First-principles data

[DFT (PBEsol)] La3Y3Hg3Mg2Al (Imm2) (remark: without LO-TO splitting): top zone-centre optical mode = 231 cm⁻¹
[PET-OMAD-S (machine-learned potential)] Sc3Sb2Se (Immm), -1.2% uniaxial strain along [100] (remark: without LO-TO splitting): top zone-centre optical mode = 249 cm⁻¹
[DFT (r2SCAN)] Ti-Pd-Zn compound TiPd2Zn3 (P4mm) (remark: without LO-TO splitting): top zone-centre optical mode = 246 cm⁻¹
[DFT (PBEsol)] KCdTlCl6 (potassium cadmium thallium chloride) (P312) (remark: without LO-TO splitting): top zone-centre optical mode = 243 cm⁻¹
[DFT (r2SCAN)] Ag3SnF7 (silver tin fluoride) (Cm) (remark: without LO-TO splitting): top zone-centre optical mode = 529 cm⁻¹
[MACE-MPA-0 (machine-learned potential)] Rb3AgO2 (rubidium silver oxide) (Ibam) (remark: without LO-TO splitting): top zone-centre optical mode = 395 cm⁻¹
[WC] Na2Li2CaP2 (sodium lithium calcium phosphide) (R-3m), on the lattice of Na2Li2SrP2 (remark: without LO-TO splitting): top zone-centre optical mode = 406 cm⁻¹
[DFT (PBEsol)] Ba2Zn2SiPb (P-6m2) (remark: without LO-TO splitting): top zone-centre optical mode = 218 cm⁻¹
[DFT (PBEsol)] CaMgTl2BrCl5 (P1), at 2 GPa (remark: without LO-TO splitting): top zone-centre optical mode = 321 cm⁻¹
[DFT (PBEsol)] Zn2SSe (I41/amd), at 2 GPa (remark: without LO-TO splitting): top zone-centre optical mode = 275 cm⁻¹
[PET-OMat-S (machine-learned potential)] InGa3P2Sb2 (P3m1), +3% biaxial strain in the (0001) plane (remark: without LO-TO splitting): top zone-centre optical mode = 320 cm⁻¹
[DFT (r2SCAN)] β-gallia (C2/m), -1.5% biaxial strain in the (010) plane (remark: without LO-TO splitting): top zone-centre optical mode = 785 cm⁻¹; vs lab value: unstrained Ga2O3 (monoclinic beta, C2/m): highest zone-centre phonon = 766.7 cm⁻¹ (single crystal, 300 K, Raman scattering)